Computed values

Compound & Symmetry & Case & Method & Result & measured \\
\hline
Ge$_4$SSe$_2$Te & #6 & +1.5% uniaxial strain along [100], other dimensions held & r2SCAN+rVV10 & mean distance to the nearest neighbour 2.527 Å; shortest distance from Se to its first shell of neighbours 2.553 Å; longest distance from Se to its first shell of neighbours 2.573 Å & - \\
NiFe & Pmmn & - & PBEsol & net magnetic moment 1.57 μB per atom & Fe0.5Ni0.5 (alloy, Fm-3m): saturation moment per atom = 1.69 μB (experimental value quoted from Swartzendruber et al.) \\
Ba2BiTaO6 & Pmm2 & - & PBE & formation energy -2.47 eV per atom & - \\
manganese phosphorus trisulfide & #12 & +1% biaxial strain in the (001) plane & rev-vdW-DF2 & lattice constant a 6.054 Å; lattice constant b 10.50 Å; lattice constant c 6.676 Å; density 2.987 g/cm³; mean distance to the nearest neighbour 2.156 Å; shortest distance from P to its first shell of neighbours 2.049 Å & MnPS3 (C2/m): a = 6.077, b = 10.524, c = 6.796 Å (on the paper's own axes) \\